First-principles data

Sn15SiO32 (Fmmm), (001) surface; DFT-r2SCAN; surface energy per unit area: 1.4 J/m^2
trigonal Ti₂Al₂BaO₈(0001) surface (P3̄); DFT-r2SCAN; ionization potential: 5.3 eV
tetragonal Ga₂InAg₃Se₆ (I4̄); HSE06+D3; computed smallest valence-to-conduction band separation at the same k-point: 1.34 eV; computed E_gap with SO coupling: 1.28 eV; volumetric mass density: 5.84 g/cc; energy above the convex hull of competing phases: 1 meV atom⁻¹
HfCoAl2 (Cmcm); DFT (LDA); formation energy per atom: -0.6 eV atom⁻¹
tetragonal GaNaTe₂ (I4/mcm), neutral missing Ga atom, Ga-rich chemical potentials; r2SCAN+rVV10; ΔEf: 2.9 eV
monoclinic zinc tungsten oxide (ZnWO₄) (P2/c); r2SCAN+U; average volume per atom: 11 Å³ per atom [measured: volume = 11.07 Å³/atom (293 K, diffraction)]
sulvanite-type Cu3VTe4 (P-43m), temperature: 300, doping: 20; scattering in proportion to the density of states in r2SCAN with spin-orbit coupling; n-type Seebeck coefficient S (n = 10²⁰ cm⁻³, T = 300 K, scattering rate ∝ DOS): -256 μV/K; p-type Seebeck coefficient S (10²⁰ cm⁻³, 300 K, DOS-proportional scattering): 61 μV/K
monoclinic SnCdAg₂SeS₃ (Cm); DFT-HSE06; formation energy per atom: -0.4 eV atom⁻¹
orthorhombic SnSrN₂ (Pna2₁); DFT-HSE06; average volume per atom: 18 Å³ per atom
Fe4Pt (I4/m), (121) surface, slab: large; BEEF-vdW, on RPBE's structures; BEEF-vdW hydrogen adsorption energy E_ads: -0.42 eV; BEEF-vdW nitrogen adsorption energy E_ads: -0.41 eV; hydrogen adsorption energy minus nitrogen adsorption energy with the BEEF-vdW functional: -0.01 eV
tetragonal Ga₂Sr₃O₆ (I4/mmm); DFT-HSE06 (remark: without LO-TO splitting); top zone-centre optical mode: 659 cm-1
wurtz-kesterite ZnAg₂SiS₄; r2SCANh; formation energy per atom: -0.7 eV atom⁻¹
Sc3MgCd4 (Im-3m); DFT-r2SCAN; magnetic moment per atom: 0.0 Bohr magnetons per atom
hexagonal SnPdLa (P6₃/mmc); DFT-r2SCAN; average volume per atom: 26 Å³ per atom
monoclinic arsenic(III) selenide (As₂Se₃) (P2₁/c); QSGW; minimum direct band gap (QSGW): 2.34 eV [measured: As2Se3 (phase not stated): smallest direct gap = 2.0 eV (single crystal, 300 K, optical absorption)]
orthorhombic Lu₂BaO₄ (Pnma); DFT-HSE06; formation energy per atom: -3.4 eV atom⁻¹
orthorhombic VMgLiO₄ (Cmcm); DFT-HSE06; computed VBM–CBM gap: 5.0 eV [measured: band gap = 3.43 eV (powder, UV-Vis diffuse reflectance)]
orthorhombic NdLaTe₃ (Pnma); r2SCAN+rVV10 (remark: 4f moments left out); magnetic moment per atom: 0.0 Bohr magnetons per atom
Ba2RuO5 (I4mm); DFT-r2SCAN; incompressibility: 55 GPa
B4C (Cm); r2SCAN+rVV10; incompressibility: 248 GPa [measured: B4C (R-3m): bulk modulus = 253.7 GPa (298 K)]
orthorhombic AlGaN₂ (Pna2₁); r2SCAN+rVV10; volumetric mass density: 4.78 g/cc; energy above the convex hull of competing phases: 2 meV atom⁻¹; cohesive energy (E_coh): 5.29 eV atom⁻¹
monoclinic Y₁₅Ge₁₆VO₅₆ (Cm); DFT-r2SCAN (remark: the magnetic order is undecided); max. atomic moment: 1.51 μB; volume magnetization μ0M: 0.02 T
L12 Pd₃Lu(111) surface; DFT-r2SCAN; surface energy per unit area: 1.6 J/m^2
orthorhombic Zr₂Se (Pnnm); r2SCAN+rVV10; computed VBM–CBM gap: 0.0 eV